| compound | symmetry | case | functional | result | experiment |
|---|---|---|---|---|---|
| 1T-MnSe2 | - | (0001) in-plane biaxial strain of +2.25% | r2SCAN | net spin moment 1.02 μB/atom | MnSe2 (P-3m1): saturation moment per atom = 1.3 μB (monolayer, film, approximate, MBE-grown on GaSe-seeded GaAs) |
| rhombohedral Pb2Cd3S3Te2 | R3m | - | HSE06 | calculated energy band gap 0.65 eV | - |
| triclinic Cs2KLa3Te5Se | P1 | - | PBEsol | volume per atom 39.5 Å³/atom | - |
| β-BeO | - | uniaxially strained by -1% along [110] | PET-MAD-S 1.6 (machine-learned potential) | volume per atom 7.1 Å³/atom | unstrained BeO (P42/mnm): volume = 6.97 Å³/atom (diffraction) |
| Sn3Te2Se | R32 | - | optB88-vdW | E_f -0.22 eV atom⁻¹ | - |
| trigonal cesium potassium iodide (CsK2I3) | P-3m1 | constrained to the RbK2I3 lattice | r2SCAN | lowest zone-centre optic mode frequency (negative when imaginary) 43.28 cm-1; one-third of the trace of the high-frequency dielectric tensor 2.789; long-wavelength index of refraction (isotropic average) 1.670; extraordinary minus ordinary refractive index 0.008 | - |
| tetragonal Cd3Zn2Sn intermetallic | P4/mmm | - | HSE06 | volume per atom 20.9 Å³/atom | - |
| trigonal HfV2SiC4 | P3m1 | - | HSE06 | lowest zone-centre optic mode frequency (negative when imaginary) 73.57 cm-1 | - |